{"formula": "ZnI2O6", "sg": "P3", "case": "Li_i^{0}, 27-atom cell", "xc": "SCAN", "calculated widest band gap in the vicinity of the Fermi level [eV]": 3.054, "calculated HOMO-LUMO energy gap ΔE_HL [eV]": 0.000, "experiment": "undoped ZnI2O6 (P21): optical gap 3.9 eV (at room temperature, by optical absorption)"}
{"formula": "ordered Sn0.1Si0.4Ge0.5", "sg": "Imm2", "case": "Sn_Ge^{0} (site 1 of 5), 30-atom cell", "xc": "HSE06", "calculated widest band gap in the vicinity of the Fermi level [eV]": 0.686, "calculated HOMO-LUMO energy gap ΔE_HL [eV]": 0.686}
{"formula": "dicopper oxide", "sg": "Pn-3m", "xc": "PBE0", "calculated widest band gap in the vicinity of the Fermi level [eV]": 2.685, "calculated HOMO-LUMO energy gap ΔE_HL [eV]": 2.685, "experiment": "band gap 2.2 eV (0 K)"}
{"formula": "6H-zinc(II) sulfide", "sg": "P63mc", "case": "V_Zn^{0} (site 3 of 3), 36-atom cell", "xc": "B3LYP", "calculated widest band gap in the vicinity of the Fermi level [eV]": 2.793, "calculated HOMO-LUMO energy gap ΔE_HL [eV]": 0.000, "experiment": "undoped ZnS (6H, P63mc): band gap 3.84 eV"}
{"formula": "ZnTe", "sg": "I-4m2", "case": "Li substituting for Zn, under +1.5% of biaxial strain in the (001) plane, 12.5% Li", "xc": "PBE", "calculated widest band gap in the vicinity of the Fermi level [eV]": 1.250, "calculated HOMO-LUMO energy gap ΔE_HL [eV]": 0.000, "experiment": "undoped ZnTe (phase not stated): band gap 2.26 eV (300 K, direct; zincblende and wurtzite not distinguished)"}
{"formula": "GaAl2N3", "sg": "P3m1", "case": "Hg_Al (site 3 of 4), 1 in 16", "xc": "PBE", "calculated widest band gap in the vicinity of the Fermi level [eV]": 2.230, "calculated HOMO-LUMO energy gap ΔE_HL [eV]": 0.000, "experiment": "GaAl2N3 (alloy, P63mc): band gap 4.87 eV (film, optical transmittance and reflectance)"}
{"formula": "Zr3N4", "sg": "I-43d", "xc": "PBE", "calculated widest band gap in the vicinity of the Fermi level [eV]": 1.539, "calculated HOMO-LUMO energy gap ΔE_HL [eV]": 1.539, "experiment": "Zr3N4 (phase not stated): band gap 2.2 eV (approximate value)"}
{"formula": "ordered Sn0.5Si0.5O2", "sg": "Cmmm", "case": "O_i^{0}, 24-atom cell", "xc": "PBE0@PBE", "calculated widest band gap in the vicinity of the Fermi level [eV]": 4.972, "calculated HOMO-LUMO energy gap ΔE_HL [eV]": 4.972}
{"formula": "InGaP2", "sg": "Pm", "case": "neutral Ga vacancy (site 3 of 3), 24-atom cell", "xc": "TPSS", "calculated widest band gap in the vicinity of the Fermi level [eV]": 0.781, "calculated HOMO-LUMO energy gap ΔE_HL [eV]": 0.000, "experiment": "undoped InGaP2 (alloy, F-43m): band gap 1.9 eV (295 K)"}
{"formula": "zinc-blende GaP", "sg": "F-43m", "case": "S substituting for P, 1 in 16", "xc": "PBE", "calculated widest band gap in the vicinity of the Fermi level [eV]": 1.330, "calculated HOMO-LUMO energy gap ΔE_HL [eV]": 0.000, "experiment": "GaP (F-43m): band gap 2.24 eV (p-type)"}
{"formula": "ordered Sn0.125Si0.875", "sg": "P-43m", "case": "Si_Sn^{0}, 32-atom cell", "xc": "LDA", "calculated widest band gap in the vicinity of the Fermi level [eV]": 0.279, "calculated HOMO-LUMO energy gap ΔE_HL [eV]": 0.279}
{"formula": "4H-GeC", "sg": "P63mc", "case": "under -2% of biaxial strain in the (0001) plane", "xc": "LDA", "calculated widest band gap in the vicinity of the Fermi level [eV]": 2.165, "calculated HOMO-LUMO energy gap ΔE_HL [eV]": 2.165}
{"formula": "tungstic oxide", "sg": "P-421m", "xc": "HSE06", "calculated widest band gap in the vicinity of the Fermi level [eV]": 2.508, "calculated HOMO-LUMO energy gap ΔE_HL [eV]": 2.508, "experiment": "WO3 (P21/c): band gap 2.7 eV (indirect)"}
{"formula": "ordered In0.25Ga0.75N", "sg": "Pmn21", "case": "Sn_Ga (site 3 of 3), 16.7% Sn", "xc": "PBEsol", "calculated widest band gap in the vicinity of the Fermi level [eV]": 0.379, "calculated HOMO-LUMO energy gap ΔE_HL [eV]": 0.000, "experiment": "In0.25Ga0.75N (alloy, P63mc): band gap 2.55 eV (film, 105 nm, 295 K, optical transmission)"}
{"formula": "ordered Zn2Ge0.5Si0.5O4", "sg": "I-4", "case": "V_O^{0} (next to 1 Si), 42-atom cell", "xc": "r2SCAN", "calculated widest band gap in the vicinity of the Fermi level [eV]": 2.732, "calculated HOMO-LUMO energy gap ΔE_HL [eV]": 2.732}
{"formula": "GeTe", "case": "Sb substituting for Ge in a sheet, 25% Sb", "xc": "PBE", "calculated widest band gap in the vicinity of the Fermi level [eV]": 0.342, "calculated HOMO-LUMO energy gap ΔE_HL [eV]": 0.000}